First-principles data

With DFT-HSE06, we obtain for monoclinic LaBiOS2 a theoretical band gap of 1.2 eV. When LaBiOS2 (layered BiS2-type, P4/nmm) is measured, the band gap is 1.1 eV (ceramic, 300 K, ultraviolet photoemission).